First-principles data

HfZrTiN<sub>3</sub> [Imm2], -1% biaxial strain parallel to (001) by DFT (PBE) => average volume per atom 11 Å³ per atom
Co<sub>2</sub>CuAl<sub>2</sub> [R-3m], -1.2% biaxial strain parallel to (0001) by DFT (PBE) => theoretical VBM–CBM gap 0.0 eV
MnHfF<sub>6</sub> [Fm-3m] by DFT (PBEsol) => magnetization M 0.6 μB/atom
K3AgCr2O8 [P-3m1] by DFT (PBE) (remark: doubtful: it includes the strain energy of another functional's geometry) => formation energy per atom -1.8 eV per atom
MoAl<sub>5</sub> [P6<sub>3</sub>22] by DFT (PBE) => average volume per atom 15 Å³ per atom; vs experiment: volume 15.43 Å³/atom (diffraction)
Sc<sub>3</sub>NiC<sub>4</sub> [Immm] by PET-OMat-S (machine-learned potential) => formation energy per atom -0.5 eV per atom
Sc8InGaAl2N12 [P-1, #2], -4.5% (001) biaxial strain by PET-OMat-S (machine-learned potential) => average volume per atom 10 Å³ per atom
Ta<sub>2</sub>O<sub>5</sub> [Cmmm] by DFT (PBEsol) => theoretical VBM–CBM gap 2.2 eV; vs experiment: Ta2O5 (phase not stated): band gap 3.9 eV